Relaxed structures from a DFT study of Ca on B's site in BAs (F-43m)

They can include metastable forms and reference structures, such as a clean host or a free molecule. Learned potentials proposed many of the starting structures, and made any amorphous part.

A periodic cell (As27B26Ca, net moment 1 μB), relaxed in HSE06:
54
Lattice="-7.1767 0 7.1767 0 7.1767 7.1767 -7.1767 7.1767 0" pbc="T T T"
Ca -7.175 7.181 0.892
As -3.587 3.591 3.523
As -5.995 5.997 3.535
As -8.356 8.361 3.535
B -2.387 2.392 4.717
B -4.788 4.789 4.717
B -7.176 7.179 4.759
As -5.997 3.605 5.906
As -8.374 5.98 5.943
As -3.604 5.999 5.905
As -10.748 8.359 5.905
As -5.977 8.379 5.943
As -8.355 10.753 5.906
B -4.74 2.44 7.004
B -2.435 4.741 7.004
B -7.168 4.792 7.143
B -9.565 7.186 7.143
B -4.787 7.173 7.142
B -7.183 9.567 7.143
As -8.37 3.595 8.32
As -10.761 5.984 8.321
As -5.981 5.987 8.338
As -8.37 8.373 8.337
As -3.59 8.374 8.321
As -10.764 10.768 8.336
As -5.981 10.764 8.32
As -12.653 8.881 8.687
As -8.873 12.655 8.686
B -9.557 4.797 9.533
B -7.176 7.179 9.541
B -4.793 9.561 9.533
B -7.166 2.468 9.577
B -4.8 4.804 9.555
B -11.891 7.186 9.577
B -2.459 7.172 9.577
B -9.552 9.554 9.555
B -7.185 11.891 9.576
As -8.365 5.989 10.739
As -5.986 8.37 10.739
As -10.713 8.363 10.789
As -8.359 10.714 10.787
As -13.169 10.822 10.789
As -10.816 13.172 10.788
B -11.953 9.581 11.945
B -9.575 11.955 11.944
B -7.161 4.816 11.955
B -9.542 7.192 11.951
B -4.81 7.166 11.951
B -7.19 9.543 11.954
As -8.364 8.364 13.133
As -10.764 10.768 13.145
As -13.164 13.172 13.134
B -9.567 9.57 14.291
B -11.961 11.965 14.291

A periodic cell (As27B26Ca, charge -1), relaxed in HSE06 with forces of up to 0.12 eV/Å left:
54
Lattice="-7.1767 0 7.1767 0 7.1767 7.1767 -7.1767 7.1767 0" pbc="T T T"
Ca -7.001 7.575 0.709
B -4.764 7.149 2.442
B -0.038 2.472 2.468
As -3.616 3.584 3.548
As -6.032 5.973 3.551
As -8.399 8.355 3.561
B -4.822 4.777 4.75
B -2.421 2.387 4.755
B -7.202 7.175 4.775
B -2.403 7.176 4.779
B -4.796 9.584 4.808
As -6.028 3.582 5.938
As -3.619 5.979 5.931
As -10.798 8.362 5.942
As -8.389 10.764 5.934
As -8.406 5.979 5.961
As -6.003 8.376 5.962
B -4.792 2.422 7.097
B -2.461 4.733 7.082
B -7.194 4.788 7.161
B -9.598 7.186 7.165
B -4.806 7.171 7.151
B -7.207 9.569 7.156
As -8.39 3.587 8.345
As -10.799 5.987 8.349
As -3.602 8.365 8.332
As -10.76 10.799 8.294
As -6.007 10.771 8.334
As -5.997 5.985 8.351
As -8.397 8.379 8.352
As -8.599 12.928 8.43
As -12.529 9.023 8.979
B -7.2 7.179 9.549
B -4.812 9.561 9.533
B -9.587 4.792 9.553
B -4.799 4.806 9.558
B -2.445 7.144 9.559
B -9.583 9.575 9.555
B -7.229 11.917 9.562
As -6.004 8.372 10.742
As -8.383 10.748 10.745
As -8.39 5.986 10.75
As -10.735 8.355 10.814
As -13.19 10.849 10.833
As -10.805 13.179 10.755
B -4.808 7.155 11.94
B -7.229 9.577 11.92
B -9.594 11.959 11.938
B -7.191 4.832 11.992
As -8.433 8.407 13.053
As -13.171 13.186 13.137
As -10.784 10.782 13.16
B -9.59 9.574 14.299
B -11.985 11.972 14.307

A periodic cell (As27B26Ca, charge +1), relaxed in DD-RSH-CAM:
54
Lattice="-7.1767 0 7.1767 0 7.1767 7.1767 -7.1767 7.1767 0" pbc="T T T"
Ca -7.178 7.183 0.933
As -3.588 3.591 3.509
As -6.011 6.012 3.513
As -8.341 8.346 3.514
B -2.379 2.385 4.687
B -4.796 4.797 4.687
B -7.176 7.179 4.754
As -5.993 3.631 5.899
As -8.371 5.983 5.941
As -3.632 5.999 5.896
As -10.72 8.36 5.896
As -5.98 8.376 5.941
As -8.359 10.727 5.899
B -4.718 2.456 6.968
B -2.458 4.725 6.969
B -7.166 4.8 7.145
B -9.555 7.186 7.145
B -4.797 7.172 7.145
B -7.185 9.558 7.145
As -8.366 3.601 8.314
As -10.755 5.987 8.315
As -5.987 5.991 8.345
As -8.365 8.368 8.345
As -3.596 8.372 8.315
As -5.984 10.758 8.315
As -10.764 10.768 8.456
As -12.653 8.881 8.605
As -8.873 12.655 8.603
B -9.556 4.798 9.529
B -4.795 9.56 9.529
B -7.14 2.475 9.554
B -4.824 4.829 9.599
B -2.465 7.147 9.554
B -11.886 7.211 9.554
B -7.176 7.18 9.554
B -9.528 9.53 9.599
B -7.211 11.884 9.553
As -8.369 5.985 10.741
As -5.982 8.373 10.74
As -10.717 8.359 10.811
As -8.354 10.717 10.812
As -13.173 10.819 10.813
As -10.81 13.175 10.811
B -7.175 4.824 11.966
B -9.535 7.179 11.961
B -4.816 7.179 11.96
B -7.177 9.534 11.965
B -11.949 9.584 11.959
B -9.577 11.951 11.957
As -8.352 8.351 13.152
As -10.763 10.768 13.165
As -13.174 13.183 13.153
B -9.559 9.563 14.295
B -11.968 11.971 14.296

A periodic cell (As27B26Ca, net moment 1 μB), relaxed in DD-RSH-CAM with forces of up to 0.11 eV/Å left:
54
Lattice="-7.1767 0 7.1767 0 7.1767 7.1767 -7.1767 7.1767 0" pbc="T T T"
Ca -7.175 7.181 0.905
As -3.587 3.591 3.522
As -5.995 5.998 3.536
As -8.355 8.361 3.536
B -2.387 2.392 4.716
B -4.787 4.789 4.716
B -7.175 7.179 4.76
As -5.998 3.606 5.905
As -8.375 5.98 5.943
As -3.605 6 5.903
As -10.747 8.358 5.904
As -5.976 8.379 5.943
As -8.354 10.752 5.904
B -4.738 2.441 7.001
B -2.437 4.74 7.001
B -7.168 4.792 7.143
B -9.565 7.186 7.143
B -4.787 7.172 7.143
B -7.183 9.567 7.143
As -8.371 3.594 8.318
As -10.762 5.984 8.32
As -5.981 5.987 8.338
As -8.37 8.373 8.337
As -3.589 8.374 8.319
As -10.764 10.768 8.338
As -5.98 10.765 8.318
As -12.646 8.889 8.692
As -8.881 12.647 8.691
B -9.557 4.797 9.532
B -7.176 7.179 9.541
B -4.793 9.562 9.531
B -7.168 2.466 9.576
B -4.8 4.804 9.556
B -11.893 7.184 9.577
B -2.458 7.174 9.577
B -9.551 9.554 9.556
B -7.183 11.892 9.576
As -8.365 5.989 10.738
As -5.985 8.37 10.737
As -10.714 8.363 10.788
As -8.359 10.714 10.786
As -13.169 10.821 10.788
As -10.815 13.172 10.787
B -11.953 9.581 11.945
B -9.575 11.955 11.945
B -7.161 4.816 11.955
B -9.541 7.192 11.951
B -4.81 7.166 11.951
B -7.19 9.543 11.954
As -8.359 8.359 13.135
As -10.764 10.768 13.146
As -13.169 13.177 13.136
B -9.565 9.568 14.289
B -11.963 11.967 14.289

A periodic cell (As27B26Ca, charge -1), relaxed in DD-RSH-CAM with forces of up to 0.17 eV/Å left:
54
Lattice="-7.1767 0 7.1767 0 7.1767 7.1767 -7.1767 7.1767 0" pbc="T T T"
Ca -7.002 7.577 0.723
B -4.766 7.149 2.441
B -0.037 2.472 2.469
As -3.616 3.583 3.547
As -6.033 5.974 3.551
As -8.398 8.355 3.562
B -4.823 4.776 4.749
B -2.423 2.386 4.754
B -7.201 7.175 4.776
B -2.404 7.175 4.777
B -4.795 9.585 4.811
As -6.029 3.581 5.938
As -3.621 5.978 5.928
As -10.798 8.362 5.942
As -8.389 10.762 5.931
As -8.406 5.979 5.961
As -6.002 8.377 5.963
B -4.795 2.419 7.097
B -2.466 4.728 7.077
B -7.193 4.788 7.162
B -9.598 7.186 7.165
B -4.805 7.17 7.151
B -7.207 9.569 7.156
As -8.388 3.586 8.345
As -10.8 5.987 8.348
As -3.601 8.365 8.33
As -10.762 10.797 8.297
As -6.006 10.772 8.331
As -5.996 5.986 8.351
As -8.397 8.38 8.353
As -8.606 12.92 8.43
As -12.523 9.03 8.984
B -7.199 7.18 9.549
B -4.812 9.561 9.532
B -9.588 4.791 9.552
B -4.797 4.807 9.559
B -2.443 7.146 9.558
B -9.582 9.576 9.555
B -7.227 11.917 9.561
As -8.39 5.986 10.748
As -6.003 8.372 10.742
As -8.381 10.748 10.744
As -10.736 8.358 10.812
As -13.186 10.849 10.832
As -10.804 13.181 10.755
B -4.809 7.154 11.941
B -7.229 9.577 11.92
B -9.593 11.959 11.938
B -7.191 4.832 11.992
As -8.43 8.402 13.053
As -13.177 13.191 13.14
As -10.783 10.783 13.162
B -9.588 9.573 14.298
B -11.986 11.974 14.305
